Task: estimate the rev-vdW-DF2 result for KSbO2 (R-3m, rhombohedral) (remark: doubtful: the gap is so narrow that the bands may be inverted).
Answer: harmonic mean of the directional hole effective masses 2.086 m_0

Task: estimate the GW (G0W0 from PBE) result for 1T-HfS2 (P-3m1) (+2% biaxial strain in the (0001) plane).
Answer: calculated VBM–CBM gap 2.0 eV
As measured, unstrained HfS2 (1T layered, P-3m1) has a band gap of 2.0 eV.

Task: estimate the PET-OMAD-S (machine-learned potential) result for YAlN2 (C2/m, monoclinic).
Answer: isotropic shear modulus μ (Hill approximation) 56.92 GPa, isotropic Young's modulus in the Voigt–Reuss–Hill (VRH) scheme 148.9 GPa, νH 0.308, polycrystalline longitudinal elastic wave velocity vl 6.876 km/s, transverse elastic wave velocity in the polycrystal 3.620 km/s and θD from elastic constants 502.9 K

Q: What does HSE03 give for BaSr2Ti3O9 (P4/mmm, tetragonal) (-0.8% biaxial strain in the (001) plane)?
A: The calculated minimum direct band gap is 3.201 eV.

Q: What does LDA give for PbCd4S5 (I4/mmm, tetragonal)?
A: The heat of formation is -0.6 eV per atom.

Task: estimate the r2SCAN result for CdZn3Se2Te2 (Pm, monoclinic) (at 1.5 GPa).
Answer: cell volume per atom 26 Å3/atom

Task: estimate the PBE result for ordered In0.5Ga0.5P (P3m1, trigonal) (at 6 GPa).
Answer: cell parameter a 3.933 Å, c-axis lattice parameter 6.528 Å, theoretical density 4.681 g/cm^3, avg. NN distance rNN 2.377 Å and mean distance between the phosphorus site and the 4 closest atoms 2.424 Å

Q: What does vdW-DF-cx give for Al2S3 (Cc, monoclinic)?
A: The me* is 0.50 m_0.

Q: What does GFN1-xTB (tight binding) give for MoSSe (P-6m2, hexagonal) (-2.25% biaxial strain in the (0001) plane, other dimensions held) (remark: doubtful: it relaxed to a cell whose proportions differ from the given one's by over 8%)?
A: The me* is 0.87 m_0.

Task: estimate the PBE result for Sc2Ru2GeSi (Pmn21, orthorhombic).
Answer: cell volume per atom 17 Å3/atom

Q: What does PET-OMAD-S (machine-learned potential) give for CaGa2As2 (R-3m) (-2% uniaxial strain along [11-20])?
A: The cell volume per atom is 22 Å3/atom.

Q: What does r²SCAN+rVV10 give for ZrTaCN (R3m, rhombohedral)?
A: The cell volume per atom is 12 Å3/atom.